Task: estimate the r²SCAN result for the (110) surface of Ta3W5 [P4/mmm] (6.8 Å film).
Answer: surface energy 3.35 J/m2

Q: What does optB86b-vdW give for the neutral point defect B_i in orthorhombic AlTi2HfN [Cmcm] (30-atom host supercell)?
A: The density of states within about 0.4 eV of the Fermi level is 0.565 states/eV per atom.

Q: What does SevenNet-l3i5 (machine-learned potential) give for LuBiO4 [C2/c]?
A: The energy of formation is -2.03 eV/atom.

Task: estimate the vdW-DF-cx result for FrK2NbO4 [I-42m].
Answer: hole mass (harmonic mean over directions) 2.680 m_e

Task: estimate the HSE06 result for a (110) film of ZrTiPd2 (about 13 Å thick (on the ordered crystal's own axes)).
Answer: work function 3.83 eV

Q: What does optB88-vdW give for the D019 Ir3Mo(0001) surface (8.7 Å thick)?
A: The work function is 5.07 eV.

Task: estimate the PBEsol result for monoclinic Al5InSbAs5 [Pm].
Answer: mean electron mass 0.12 m_e

Q: What does HSE06+D3(BJ) give for a two-dimensional crystal of monoclinic SnSb3Te6 [Cm] (layer number N = 1)?
A: The theoretical band gap is 0.00 eV.

Task: estimate the HSE06 result for BaIrO3 [C2/c] (remark: doubtful: it includes the strain energy of another functional's geometry).
Answer: energy of formation -1.56 eV/atom

Task: estimate the PBEsol+D3(BJ) result for the tetragonal AgBa5(101) surface [P4/mmm] (8.1 Å thick) (remark: doubtful: it includes the strain energy of another functional's geometry).
Answer: surface energy 0.55 J/m2

Q: What does PBEsol give for the neutral point defect Al_Ga (site 1 of 3) in monoclinic Al2Ga3N4P [Cm] (30-atom supercell, elemental reference states)?
A: The defect formation energy is -1.34 eV.

Task: estimate the BLYP result for Bi substituting for Cd (next to 1 S, 1 Se and 2 Te) in Cd4SSe2Te [Pma2] (1 in 16) (remark: doubtful: it includes the strain energy of another functional's geometry).
Answer: substitution energy 1.98 eV

Task: estimate the HSE06@PBE result for the rock-salt NaCl(001) surface [Fm-3m] (11.2 Å thick).
Answer: ionization energy 7.73 eV
Experiment gives NaCl (Fm-3m) an ionisation energy of 8.54 eV (photoelectric threshold).

Q: What does HSE06 give for monoclinic MnLi2TeO6 [C2]?
A: The largest spin moment on one atom is 2.735 μB.

Task: estimate the r²SCAN result for the rhombohedral Ra2AsI(11-20) surface [R-3m] (7.4 Å thick).
Answer: ionization energy 2.87 eV

Task: estimate the r²SCAN result for orthorhombic SrN6 [Fddd].
Answer: lattice constant a 6.108 Å, lattice constant b 11.57 Å and lattice constant c 11.81 Å
When it is measured, a = 6.12, b = 11.546, c = 11.826 Å (single crystal, single-crystal X-ray diffraction, on the paper's own axes).

Task: estimate the PBEsol result for rhombohedral Co5Te6 [R-3].
Answer: density of states within about 0.4 eV of the Fermi level 0.782 states/eV per atom

Task: estimate the r²SCAN result for CoPt3Al4 [R3].
Answer: bulk modulus 196 GPa

Q: What does r²SCAN give for the point defect Cd_Ag (site 2 of 2) in triclinic Ag2Ba2Se3 [P-1] (substitution level 1/8)?
A: The lattice constant a is 4.421 Å, the lattice constant b is 8.518 Å, the lattice constant c is 11.48 Å, the mean distance from the doped site to its 6 nearest neighbours is 2.896 Å and the change in volume per atom is 1.337 %.

Task: estimate the BLYP result for tetragonal Al3Rh2Mn [P4/mmm] (remark: doubtful: it includes the strain energy of another functional's geometry).
Answer: energy of formation -0.75 eV/atom

Q: What does HISS give for the tetragonal Zn3MgO4(100) surface [I4/mmm] (10.6 Å thick)?
A: The ionization energy is 6.08 eV.

Task: estimate the MACE-MPA-0 (machine-learned potential) result for the (100) surface of CaRhNiSi2 [I-4m2] (4.0 Å film).
Answer: surface energy 1.28 J/m2

Task: estimate the r²SCAN result for the orthorhombic Ag5SrSe4(100) surface [Immm] (8.4 Å thick).
Answer: surface energy 0.43 J/m2

Q: What does HSE06 give for Fe5Co2Pd2Ni [P4/mmm]?
A: The density of states within about 0.4 eV of the Fermi level is 0.404 states/eV per atom, the spin polarisation near the Fermi level is -45.29 % and the largest spin moment on one atom is 3.579 μB.

Q: What does HSE06 give for the orthorhombic Al2GaAs3(100) surface [Cmc21] (12.0 Å thick)?
A: The theoretical smallest direct gap is 2.371 eV.

Task: estimate the r²SCAN result for the (11-20) surface of BaLaPd2Sb2 [P-3m1] (4.6 Å film).
Answer: density of states within about 0.2 eV of the Fermi level 1.234 states/eV per atom

Q: What does r²SCAN give for the neutral point defect Vac_Cd (site 2 of 2) in triclinic BiCdSb [P1] (36-atom host supercell)?
A: The mean outward shift of the defect site's first shell of neighbours is -0.074 Å and the largest shift of a host atom is 0.406 Å.

Q: What does r2SCAN+SOC give for the point defect Rh_Pt in hexagonal Sn3Pt2 [P63/mmc] (25% Rh substitution)?
A: The density of states within about 0.4 eV of the Fermi level is 0.306 states/eV per atom.

Task: estimate the PBEsol result for Sn substituting for In (site 2 of 6) in In6Al2P7Sb [R3m] (1 in 18) (remark: doubtful).
Answer: net spin moment of the cell 0.108 μB and largest spin moment on one atom 0.014 μB

Task: estimate the rev-vdW-DF2 result for the orthorhombic NbAgRb2S4(010) surface [Fddd] (6.8 Å thick) (remark: doubtful: it includes the strain energy of another functional's geometry).
Answer: surface energy 0.26 J/m2

Task: estimate the r²SCAN result for the neutral point defect Ga_Te (site 6 of 6) in a sheet of Ga2InTe3 (36-atom supercell, elemental reference states).
Answer: defect formation energy 3.08 eV

Task: estimate the HSE06 result for monoclinic Zn3Cd2SSe4 [C2].
Answer: shortest distance between two atoms 2.362 Å